DFT results

Ba3P2O2S6 (P-3m1, No. 164); MACE-MPA-0 (machine-learned potential); average volume per atom 25.5 Å³/atom
elpasolite Cs2KCrF6; LDA+U; average volume per atom 16.7 Å³/atom [lab value: volume 18.25 Å³/atom (diffraction)]
Ti2FePdSb2 (I-42d), at 5 GPa; HSE06; average volume per atom 17.3 Å³/atom
CsBi4Te6 (cesium bismuth telluride) (C2/m, No. 12), (100) biaxial strain, ε = +2%; HSE06; average volume per atom 39.0 Å³/atom [lab value: unstrained CsBi4Te6 (C2/m): volume 36.49 Å³/atom (293 K, diffraction)]
PtZn7 intermetallic (Fm-3m, No. 225); PBEsol; average volume per atom 13.8 Å³/atom
W2B (tungsten boride) (I4/mcm, No. 140); HSE06; average volume per atom 12.2 Å³/atom [lab value: volume 12.26 Å³/atom (diffraction)]
La2Pd2Au3 (C2/m), -0.75% biaxial strain in the (010) plane; PBEsol; average volume per atom 20.8 Å³/atom
FePt2Rh (I-4m2); r²SCAN (remark: doubtful); average volume per atom 14.3 Å³/atom
ordered CdSe0.5Te0.5 (P3m1, No. 156); PET-MAD-S 1.6+D3(BJ) (machine-learned potential); average volume per atom 31.4 Å³/atom
MoRuCo (Amm2), -0.5% biaxial strain in the (001) plane; r²SCAN; average volume per atom 13.0 Å³/atom
TiSn2S3Se3 (R3, No. 146); HSE06+D3; average volume per atom 24.1 Å³/atom
NbCo2Si (niobium cobalt silicide) (Fm-3m, No. 225); vdW-DF2; average volume per atom 13.4 Å³/atom